Simulation summary

Task: estimate the HSEsol result for Na3BS3 [C2/c].
Answer: theoretical largest gap near E_F 3.571 eV and theoretical HOMO-LUMO energy gap ΔE_HL 3.571 eV

Task: estimate the DFT (r2SCAN) result for a neutral Zn-on-Na antisite (site 1 of 2) in Na2ZnGeO4 [Pc] (32-atom cell).
Answer: theoretical largest gap near E_F 2.840 eV and theoretical HOMO-LUMO energy gap ΔE_HL 0.000 eV

Task: estimate the HSE12s result for triclinic Cs4Al4AsTe7 [P1, triclinic] (two solute atoms far from each other).
Answer: theoretical largest gap near E_F 1.525 eV, theoretical HOMO-LUMO energy gap ΔE_HL 1.362 eV, M_tot per cell 2 μ_B and maximum atom-resolved spin moment 0.419 μ_B

Task: estimate the hybrid DFT (HSE06) result for arsenic at the germanium position (site 6 of 9) in trigonal Ge9Si7 [P3m1, trigonal] (1-in-27 replacement).
Answer: theoretical largest gap near E_F 0.629 eV and theoretical HOMO-LUMO energy gap ΔE_HL 0.000 eV

Q: What does HSE12s give for monoclinic In3GaS4 [Pm, monoclinic]?
A: The theoretical largest gap near E_F is 1.925 eV and the theoretical HOMO-LUMO energy gap ΔE_HL is 1.925 eV.

Task: estimate the DFT (PBEsol) result for tetragonal GeSe2 [I-42d, tetragonal].
Answer: theoretical largest gap near E_F 1.310 eV and theoretical HOMO-LUMO energy gap ΔE_HL 1.310 eV
In the lab, GeSe2 (P21/c) shows a band gap of 2.74 eV (at an unstated temperature).

Task: estimate the DFT (r2SCAN) result for S substituting for O (site 2 of 2) in CuGaO2 [Pna21] (1 in 16).
Answer: theoretical largest gap near E_F 0.293 eV and theoretical HOMO-LUMO energy gap ΔE_HL 0.293 eV
Experimentally, undoped CuGaO2 (Pna21) has a band gap of 1.47 eV (powder, diffuse reflectance absorption edge).

Task: estimate the DFT (PBEsol) result for a neutral fluorine vacancy in trigonal PbCo2F6 [P-31m, trigonal] (27-site supercell) (remark: doubtful).
Answer: theoretical largest gap near E_F 0.342 eV

Q: What does N12 give for tetragonal K2NaIrCl6 [I4/m, tetragonal]?
A: The theoretical largest gap near E_F is 1.713 eV and the theoretical HOMO-LUMO energy gap ΔE_HL is 1.713 eV.

Task: estimate the hybrid DFT (HSE06) result for selenium at the arsenic position in tetragonal In2AlAs2Sb [I-4m2, tetragonal] (1-in-10 replacement).
Answer: theoretical largest gap near E_F 0.490 eV and theoretical HOMO-LUMO energy gap ΔE_HL 0.000 eV

Task: estimate the hybrid DFT (HSE06) result for trigonal Cd4Zn2S5Se [P3m1, trigonal].
Answer: theoretical largest gap near E_F 1.683 eV and theoretical HOMO-LUMO energy gap ΔE_HL 1.683 eV

Task: estimate the vdW-DF2 result for tellurium at the sulfur position in monoclinic CuBSSe [Cc, monoclinic] (1-in-10 replacement).
Answer: theoretical largest gap near E_F 1.787 eV and theoretical HOMO-LUMO energy gap ΔE_HL 1.787 eV

Task: estimate the hybrid DFT (HSE06) result for monoclinic KMgAuSe2 [P2/c, monoclinic].
Answer: theoretical largest gap near E_F 2.975 eV and theoretical HOMO-LUMO energy gap ΔE_HL 2.975 eV

Q: What does hybrid DFT (HSE06) give for rhombohedral Sr3MoO6 [R-3, rhombohedral]?
A: The theoretical largest gap near E_F is 4.017 eV and the theoretical HOMO-LUMO energy gap ΔE_HL is 4.017 eV.

Q: What does r2SCAN+rVV10 give for zinc at the gallium position (next to 1 In, 1 S and 2 Se) in a sheet of InGa3Se3S (1-in-12 replacement)?
A: The theoretical largest gap near E_F is 1.429 eV and the theoretical HOMO-LUMO energy gap ΔE_HL is 0.397 eV.

Q: What does r2SCAN+rVV10 give for a neutral phosphorus vacancy in rhombohedral AsP3 [R3, rhombohedral] (36-site supercell)?
A: The theoretical largest gap near E_F is 0.355 eV and the theoretical HOMO-LUMO energy gap ΔE_HL is 0.355 eV.

Q: What does r2SCAN+rVV10 give for tellurium at the iodine position (site 1 of 2) in triclinic CuFeBr2I2 [P1, triclinic] (1-in-8 replacement) (remark: doubtful: the run may have ended in a false, metastable or unconverged electronic or spin state)?
A: The theoretical largest gap near E_F is 0.325 eV and the theoretical HOMO-LUMO energy gap ΔE_HL is 0.310 eV.

Task: estimate the hybrid DFT (HSE06) result for platinum at the copper position in tetragonal CuPS3 [P42/mnm, tetragonal] (doped with 25% platinum) (remark: doubtful: the run may have ended in a false, metastable or unconverged electronic or spin state).
Answer: theoretical largest gap near E_F 1.074 eV and theoretical HOMO-LUMO energy gap ΔE_HL 0.000 eV
As measured, undoped CuPS3 (P42/mnm) has a band gap of 2.2 eV (298 K, UV-vis diffuse reflectance).

Task: estimate the DD-RSH-CAM result for tetragonal Cu2AlBSe4 [I-4, tetragonal].
Answer: theoretical largest gap near E_F 3.037 eV and theoretical HOMO-LUMO energy gap ΔE_HL 3.037 eV

Q: What does DFT (r2SCAN) give for zinc at the aluminum position in monoclinic SrAlNbO5 [C2/c, monoclinic] (1-in-4 replacement)?
A: The theoretical largest gap near E_F is 3.327 eV and the theoretical HOMO-LUMO energy gap ΔE_HL is 0.000 eV.

Task: estimate the DFT (r2SCAN) result for weberite-type La3NbO7 [Pnma, orthorhombic].
Answer: theoretical largest gap near E_F 3.386 eV and theoretical HOMO-LUMO energy gap ΔE_HL 3.386 eV
Experiment gives La3NbO7 (phase not stated) a band gap of 3.9 eV (powder).

Q: What does r2SCAN+D3(BJ) give for indium at the zinc position in chalcopyrite ZnSnAs2 [I-42d, tetragonal] (1-in-8 replacement)?
A: The theoretical largest gap near E_F is 0.252 eV and the theoretical HOMO-LUMO energy gap ΔE_HL is 0.000 eV.
As measured, undoped ZnSnAs2 (I-42d) has a band gap of 0.7 eV (polycrystal, thermal gap from Arrhenius slope of high-temperature conductivity).

Q: What does hybrid DFT (HSE06) give for tetragonal KBrF4 [I4/mcm, tetragonal]?
A: The theoretical largest gap near E_F is 5.114 eV and the theoretical HOMO-LUMO energy gap ΔE_HL is 5.114 eV.

Task: estimate the r2SCANh result for wolframite InTaO4 [P2/c, monoclinic].
Answer: theoretical largest gap near E_F 5.185 eV and theoretical HOMO-LUMO energy gap ΔE_HL 5.185 eV

Q: What does DFT-LDA give for HgZn3STe3 [Amm2]?
A: The theoretical largest gap near E_F is 0.266 eV and the theoretical HOMO-LUMO energy gap ΔE_HL is 0.266 eV.

Task: estimate the HSE12 result for cadmium at the lithium position in tetragonal Li2LaAlO4 [I-42m, tetragonal] (1-in-8 replacement).
Answer: theoretical largest gap near E_F 3.974 eV, theoretical HOMO-LUMO energy gap ΔE_HL 0.865 eV, M_tot per cell 1 μ_B and maximum atom-resolved spin moment 0.162 μ_B

Q: What does DFT (r2SCAN) give for cadmium at the aluminum position (next to 1 As and 3 P) in orthorhombic Al6P5As [C222, orthorhombic] (1-in-24 replacement)?
A: The theoretical largest gap near E_F is 1.718 eV and the theoretical HOMO-LUMO energy gap ΔE_HL is 0.000 eV.

Q: What does MS-PBEl give for monoclinic SnSi2 [P2/m, monoclinic]?
A: The theoretical largest gap near E_F is 0.351 eV and the theoretical HOMO-LUMO energy gap ΔE_HL is 0.351 eV.

Q: What does hybrid DFT (HSE06) give for a neutral Mn-on-Se antisite in CuMn2InSe4 [I-42m] (32-atom cell)?
A: The theoretical largest gap near E_F is 0.363 eV, the theoretical HOMO-LUMO energy gap ΔE_HL is 0.278 eV, the M_tot per cell is 5 μ_B and the maximum atom-resolved spin moment is 4.456 μ_B.

Task: estimate the rev-vdW-DF2 result for tungsten at the molybdenum position in orthorhombic H2MoO3Cl2 [Pmn21, orthorhombic] (1-in-4 replacement).
Answer: theoretical largest gap near E_F 2.220 eV and theoretical HOMO-LUMO energy gap ΔE_HL 2.220 eV

Task: estimate the hybrid DFT (HSE06) result for selenium at the phosphorus position in tetragonal KMoPO5Cl [P4/nmm, tetragonal] (1-in-4 replacement) (remark: doubtful).
Answer: theoretical largest gap near E_F 2.478 eV

Task: estimate the M06-2X result for Zn4S2SeTe [P3m1].
Answer: theoretical largest gap near E_F 3.951 eV and theoretical HOMO-LUMO energy gap ΔE_HL 3.951 eV